{"compound": "Tl2Ni2Si2O7", "space_group": "Ama2", "method": "PBE+U", "maximum spin magnetic moment on a single atom [Bohr magnetons]": 1.810}
{"compound": "CdMnSeTe", "space_group": "R3m", "system": "spins ferromagnetic", "method": "WC", "calculated band gap [eV]": 0.32}
{"compound": "Cu2TeSe", "space_group": "P3m1", "method": "PBEsol", "calculated band gap [eV]": 0.00}
{"compound": "SiO2", "space_group": "I4/mmm", "system": "at 3 GPa", "method": "r²SCAN", "remark": "doubtful", "harmonic mean of the directional hole effective masses [m_e]": 2.075}
{"compound": "Ti4AlC2As", "space_group": "P-6m2", "method": "PBEsol", "formation energy [eV atom⁻¹]": -0.87}
{"compound": "Mg4As2O9", "space_group": "P-3c1", "method": "PET-MAD-S 1.6 (machine-learned potential)", "remark": "without LO-TO splitting", "highest optical phonon frequency at Γ [cm^-1]": 788}
{"compound": "Ni2GeSi", "space_group": "Cm", "method": "PET-OMat-S (machine-learned potential)", "cell volume per atom [Å³ per atom]": 12.9}
{"compound": "In5GaAs6 (indium gallium arsenide)", "space_group": "P-4m2", "system": "external pressure of 1 GPa", "method": "MACE-MPA-0 (machine-learned potential)", "cell volume per atom [Å³ per atom]": 28.2}
{"compound": "MgZnO2 (magnesium zinc oxide)", "space_group": "Pmmn", "method": "r²SCAN", "longest center-to-vertex distance in the O coordination polyhedron [angstrom]": 2.145}
{"compound": "Ge2Ga2Te5", "space_group": "P-3m1", "system": "-1.2% biaxial strain parallel to (0001)", "method": "rVV10", "cell volume per atom [Å³ per atom]": 28.2}
{"compound": "Ag2In3 intermetallic", "space_group": "C2/m", "system": "external pressure of 0.5 GPa", "method": "PBEsol", "cell volume per atom [Å³ per atom]": 20.9}
{"compound": "HfAsI", "space_group": "P3m1", "system": "+2% biaxial strain parallel to (0001)", "method": "PBE+D3(BJ)", "remark": "without LO-TO splitting", "highest optical phonon frequency at Γ [cm^-1]": 205}
{"compound": "W3HfS8 (tungsten hafnium sulfide)", "space_group": "P-6m2", "system": "fixed W3VS8 cell", "method": "r²SCAN", "calculated band gap [eV]": 0.00}
{"compound": "SnGeO4", "space_group": "Cmmm", "system": "uniaxial strain ε = +2.4% along [010]", "method": "r²SCAN", "lowest zone-centre optic mode frequency (negative when imaginary) [cm^-1]": 137.4}
{"compound": "LaBiAl2O6 (lanthanum bismuth aluminum oxide)", "space_group": "I-42m", "system": "uniaxial [100] strain of +1.5%, laterally clamped", "method": "r²SCAN", "average nearest-neighbor distance [angstrom]": 2.026, "minimum distance from La to its nearest neighbors [angstrom]": 2.518, "longest center-to-vertex distance in the La coordination polyhedron [angstrom]": 2.877}
{"compound": "ZrSnS2Se2", "space_group": "C2", "system": "+1.5% uniaxial strain along [010]", "method": "PBE", "cell volume per atom [Å³ per atom]": 33.1}
{"compound": "cubic BaSnO3", "space_group": "Pm-3m", "method": "r²SCAN", "cell volume per atom [Å³ per atom]": 14.2, "measured": "volume 13.87 Å³/atom (diffraction)"}
{"compound": "CSi2", "space_group": "P3m1", "method": "LDA", "electronic DOS in a window of about ±0.2 eV centered on the Fermi energy [states/eV per atom]": 0.193}
{"compound": "Hf4CoIr3Sb4 (hafnium cobalt iridium antimonide)", "space_group": "P-43m", "system": "uniaxial strain ε = -1.5% along [111]", "method": "PBEsol", "cell volume per atom [Å³ per atom]": 19.7}
{"compound": "macedonite (lead(II) titanate)", "system": "+1.6% biaxial strain parallel to (001)", "method": "PBEsol", "E(ε) − E(0) [meV atom⁻¹]": 3.475, "mean biaxial stress (tension positive) [GPa]": 2.950}
{"compound": "Y3Pd4 intermetallic", "space_group": "R-3", "system": "uniaxial strain ε = +1.5% along [0001]", "method": "PBEsol", "electronic DOS in a window of about ±0.4 eV centered on the Fermi energy [states/eV per atom]": 0.526, "E(ε) − E(0) [meV atom⁻¹]": 1.392, "uniaxial stress σ (positive in tension) [GPa]": 1.523}
{"compound": "bcc elemental iron", "method": "PBE", "electronic DOS in a window of about ±0.2 eV centered on the Fermi energy [states/eV per atom]": 0.970, "average Fermi velocity [10⁵ m/s]": 3.972, "spin polarisation near the Fermi level [%]": 46.40, "polycrystalline shear modulus in the Voigt-Reuss-Hill approximation [GPa]": 84.68, "VRH Young's modulus [GPa]": 221.1, "elastic modulus C11 [GPa]": 278.1, "measured": "shear modulus 81.4 GPa (293 K), Young's modulus 200 GPa (bcc, 298 K), C11 242 GPa (bcc α)"}
{"compound": "HfNbTi2Si4 (hafnium niobium titanium silicide)", "space_group": "Pmmm", "method": "PBEsol", "cell volume per atom [Å³ per atom]": 15.2}
{"compound": "WMo3 intermetallic", "space_group": "Pmma", "system": "uniaxial [001] strain of +3.6%, laterally clamped", "method": "TPSS", "calculated band gap [eV]": 0.00}